Calculated properties

RS-DDH predicts that zinc-blende aluminum phosphide (F-43m, #216) has a computed widest gap near the Fermi level of 2.401 eV and a computed gap between filled and empty levels of 2.401 eV. Experiment gives it a band gap of 2.41 eV (zincblende, 298 K, indirect).

SevenNet-0 (machine-learned potential) predicts that Co4Cu (R-3m, #166) (remark: without LO-TO splitting) has a highest zone-center phonon frequency of 270 cm⁻¹.

r²SCAN+D3(BJ) gives a neutral Br-on-Te antisite defect in Sr2TeBr2 (R-3m, #166) (35-atom cell) a mean outward shift of the defect site's first shell of neighbours of 0.059 Å and a largest shift of a host atom of 0.082 Å.

PBEsol+DMFT gives the (10-10) facet of CoAl5 (P-3m1, #164) (4.9 Å film) a largest lasting moment of a d shell in the paramagnet of 0.385 μB, a largest instantaneous moment of a d shell of 1.405 μB and a mass enhancement of the quasiparticles of 1.475.

HSE gives the (100) facet of Cs2UO4 (cesium uranate) (I4/mmm, #139) (8.7 Å film) a computed band gap of 3.34 eV.

GGA-PBEsol gives Ir8Al (I4/mmm) a density of states within about 0.2 eV of the Fermi level of 1.026 states/eV per atom.

r²SCAN predicts that Hf3ZrRh4Cu4Zn4 (I222) has a density of states within about 0.4 eV of the Fermi level of 0.487 states/eV per atom and an energy of mixing from HfRhCuZn and ZrRhCuZn in the I-4m2 structure of 0.173 meV/atom.

r²SCAN predicts that UCoGe (Pnma, #62) (remark: doubtful) has a computed band gap of 0.00 eV. In the lab, UCoGe (Pnma) shows a band gap of 0 eV (a metal, no gap).

r²SCAN gives SrMg2F6 (P-31m, #162) (remark: doubtful: it includes the strain energy of another functional's geometry) a formation energy of -3.98 eV per atom.

vdW-DF3-opt1 predicts that the (11-20) facet of Nb2CuCS2 (P3m1, #156) (10.0 Å film) has a density of states within about 0.2 eV of the Fermi level of 0.383 states/eV per atom.

r²SCAN predicts that the (11-20) facet of CoRhF6 (R-3, #148) (12.4 Å film) has a mean distance to the nearest neighbour of 1.900 Å, a distance between the film's outermost nuclei of 12.82 Å and a shortest distance between two atoms of 1.723 Å.

GGA-PBEsol predicts that Mn3Fe6SiGe2 (Immm, #71) has a formation energy of -0.25 eV per atom.

PET-OMAD-S (machine-learned potential) gives ScZrSnC (P-6m2, #187) (remark: without LO-TO splitting) a highest zone-center phonon frequency of 504 cm⁻¹.

GGA-PBEsol gives the (001) surface of La2SnO (P4/nmm) (9.2 Å film) a density of states within about 0.2 eV of the Fermi level of 0.256 states/eV per atom.

GGA-PBEsol gives FeCuO3 (R-3, #148) (remark: not the ground state; doubtful: the moment doesn't fit the electron count, so bands are partly filled on this k-mesh) a largest spin moment on one atom of 1.800 μB.

GGA-PBEsol predicts that IrPt2Sn4 (R-3m, #166) has a density of states within about 0.2 eV of the Fermi level of 0.343 states/eV per atom, a shear modulus (Hill average) of 43.20 GPa, a Young's modulus (Hill average) of 116.8 GPa, an elastic constant C11 of 180.3 GPa, an elastic constant C12 of 119.1 GPa and an elastic constant C13 of 91.68 GPa.

HISS gives the (100) facet of Ba2ThS6 (P42/nmc, #137) (10.9 Å film) (remark: doubtful: it includes the strain energy of another functional's geometry) a surface energy of 0.48 J/m².

BLYP+D3 predicts that ordered CdS0.75Te0.25 (R3m, #160) has a computed band gap of 0.00 eV.

HISS gives a Na-on-Li substitution in Li2Cu2TeO6 (C2/m, #12) (1 in 8) a computed widest gap near the Fermi level of 4.945 eV, a computed gap between filled and empty levels of 4.945 eV, a net spin moment of the cell of 0.000 μB and a largest spin moment on one atom of 0.777 μB.

GGA-PBEsol gives a (10-11) film of YSi2 (yttrium disilicide) (about 8 Å thick) a work function of 4.14 eV.

PET-OMAD-S+D3(BJ) (machine-learned potential) gives HfPt2S6 (R-3, #148) (remark: doubtful: it relaxed to a cell whose proportions differ from the given one's by over 8%) a formation energy of -0.83 eV per atom.

HSE gives the (11-20) facet of CaYCu2Ge2 (P-3m1, #164) (6.3 Å film) (remark: doubtful: it includes the strain energy of another functional's geometry) a surface energy of 1.37 J/m².

WC predicts that the (100) surface of Sc4TiN4 (I4/m) (3.5 Å film) has a work function of 2.11 eV.

HSE gives Nb2O3 (C2/c) (remark: doubtful: it includes the strain energy of another functional's geometry) a formation energy of -2.40 eV per atom.

HISS gives the (001) facet of InSn (Pmmn, #59) (6.7 Å film) a computed band gap of 0.00 eV. Experimentally, bulk InSn (phase not stated) has a band gap of 0 eV (a metal, no gap).

HSE06+D3(BJ) gives a Zr-on-Ga substitution in GaS (gallium(II) sulfide) (R-3m, #166) (1 in 14) (remark: doubtful) a computed widest gap near the Fermi level of 0.859 eV. In experiments on GaS (3-layer polytype, R-3m), the band gap is 2.55 eV (film, room-temperature photoluminescence).

GGA-PBEsol predicts that the (111) surface of L12 PtNi3 (Pm-3m) (4.2 Å film) has a density of states within about 0.2 eV of the Fermi level of 1.790 states/eV per atom, a spin polarisation near the Fermi level of -76.68 %, a largest spin moment on one atom of 0.745 μB and an orbital moment of the most magnetic element of 0.028 μB.

PET-OMat-S (machine-learned potential) predicts that Cu2GeSSe2 (Cmc21) has a formation energy of -0.25 eV per atom.

r²SCAN gives CuInGa3 (P21/m, #11) a shortest distance between two atoms of 2.480 Å.

r²SCAN predicts that Ba2In3Ga4Sn (P-4m2, #115) has a density of states within about 0.4 eV of the Fermi level of 0.312 states/eV per atom.

GGA-PBEsol predicts that a neutral missing Ge atom (site 2 of 6) in Ge5Si (C2, #5) (48-atom cell, Si-rich) has a formation energy of 2.69 eV.

AM05 predicts that Hf2Zr2FeNiAs2 (Pm) has a density of states within about 0.4 eV of the Fermi level of 0.747 states/eV per atom.